Formula & Space group & System & observed & Functional & Remark & Result \\
\hline
In$_{5}$Ga$_{3}$P$_{3}$As$_{5}$ & Pmm2 & point defect V$_\text{In}^{0}$ (next to 2 As and 2 P), supercell size: 32 atoms & - & r2SCAN meta-GGA & - & mean outward relaxation of the nearest neighbours around the defect -0.270 Å; greatest distance moved by any host atom 0.600 Å \\
In$_{5}$Al$_{2}$Sb$_{7}$ & Imm2 & point defect As$_\text{Sb}$ (site 3 of 4), site fraction 1/14 & - & HSE06 hybrid DFT & - & calculated max. energy gap near E$_{F}$ 0.698 eV; calculated highest occupied to lowest unoccupied eigenvalue gap 0.698 eV \\
LaRuGeSi$_{2}$ & I4mm & point defect Lu$_\text{La}$, site fraction 1/9 & - & r2SCAN meta-GGA & - & length of lattice vector a 4.276 Å; c-axis length 10.14 Å; average of the 17 shortest interatomic distances from the doping site 3.272 Å; per-atom volume change ΔV/V$_{0}$ -0.902 % \\
epsilon-silver vanadium oxide & C2/m & point defect S$_\text{O}$ (site 2 of 6), S doping level: 9.09% & Ag2V4O11 (C2/m): band gap = 2.0 eV (nanostructure, diffuse reflectance) & r2SCAN meta-GGA & - & calculated max. energy gap near E$_{F}$ 0.867 eV; calculated highest occupied to lowest unoccupied eigenvalue gap 0.867 eV \\
IrPTe & Pbca & point defect N$_\text{P}$, site fraction 1/8 & - & r2SCAN meta-GGA & - & length of lattice vector a 6.025 Å; lattice constant b 6.074 Å; c-axis length 12.20 Å; average of the 4 shortest interatomic distances from the doping site 2.347 Å; per-atom volume change ΔV/V$_{0}$ -1.790 % \\
BaCuCoF$_{6}$(100) slab & C2 & 8.4 Å thick & - & HISS & - & magnetic moment 0.4 μB per atom \\
SnHg$_{3}$S$_{4}$ & I-42m & point defect Cu$_\text{Sn}$, site fraction 1/4 & - & PET-OMAD-S (machine-learned potential) & - & energy of substitution -0.5 eV \\
HfTa$_{2}$NbC$_{4}$(11-20) slab & R3m & 6.3 Å thick & - & DFT (PBEsol) & - & density of states within about 0.2 eV of the Fermi energy 0.406 states/eV per atom \\
CaZn2Al2 & I4/mmm & - & - & MACE-MPA-0 (machine-learned potential) & - & B$_{0}$ 58 GPa \\
Ti$_{3}$Co$_{5}$ & Cmmm & - & - & r2SCAN meta-GGA & - & density of states within about 0.4 eV of the Fermi energy 0.582 states/eV per atom; DOS spin polarization near E$_{F}$ 1.45 %; maximum local spin moment 1.191 Bohr magnetons \\
Mo$_{2}$AsS$_{2}$(010) slab & P2$_{1}$/m & 9.5 Å thick & - & HSE06 hybrid DFT & doubtful: it includes the strain energy of another functional's geometry & surface energy 1.2 J/m² \\
Ti$_{5}$S$_{4}$ & I4/m & point defect N$_\text{S}$, site fraction 1/12 & - & DFT (PBEsol) & - & density of states within about 0.4 eV of the Fermi energy 0.734 states/eV per atom \\
LaIn$_{3}$Bi$_{2}$(001) slab & C2/c & 13.8 Å thick & - & HSE06 hybrid DFT & doubtful & density of states within about 0.2 eV of the Fermi energy 0.331 states/eV per atom \\
TaNbMoRh & F-43m & neutral Rh-on-Nb antisite, 32-atom cell & - & r2SCAN meta-GGA & - & density of states within about 0.4 eV of the Fermi energy 0.770 states/eV per atom \\
W$_{2}$C (tungsten hemicarbide) & - & (11-20) slab, about 10 Å thick, with niobium in place of the outermost tungsten & - & HSE06 hybrid DFT & - & density of states within about 0.2 eV of the Fermi energy 0.385 states/eV per atom \\
Mg4Ag4BiSb3 & I4mm & - & - & WC & - & calculated VBM–CBM gap 0.0 eV \\
Na$_{2}$LiScCl$_{6}$ & R3 & point defect V$_\text{Cl}^{0}$ (site 1 of 2), supercell size: 40 atoms & - & r2SCAN meta-GGA & - & mean outward relaxation of the nearest neighbours around the defect 0.090 Å; greatest distance moved by any host atom 0.230 Å \\
Ba4Zn6TlGaSn8 & I-42m & - & - & SOGGA11 & - & ΔH$_{f}$ -0.5 eV/atom \\
α-strontium metatantalate & - & - & band gap = 4.4 eV (powder, diffuse-reflection absorption spectroscopy) & HISS & - & calculated max. energy gap near E$_{F}$ 5.614 eV; calculated highest occupied to lowest unoccupied eigenvalue gap 5.614 eV \\
GeSi4C4Sn & I-4 & Ga substituting for Ge, 1 in 4 & - & r2SCAN meta-GGA & - & net spin magnetic moment per cell 1 Bohr magnetons; maximum local spin moment 0.112 Bohr magnetons \\
Pt$_{3}$AuSb$_{8}$ & R-3 & - & - & DFT (PBEsol) & - & V/N 23 Å³ per atom \\
AgZn2AlSe4 & I-42m & (100) surface, 11.5 Å film & - & HSE06 hybrid DFT & - & calculated VBM–CBM gap 1.9 eV \\
Zr2Mo3Ge4 & P21/c & (010) surface, 10.2 Å film & - & r2SCAN meta-GGA & - & surface energy 1.9 J/m² \\
CuCd$_{6}$InO$_{8}$ & P-42m & point defect Na$_\text{Cd}$ (site 3 of 3), site fraction 1/12 & - & r²SCAN+D4 & - & energy of substitution -0.5 eV \\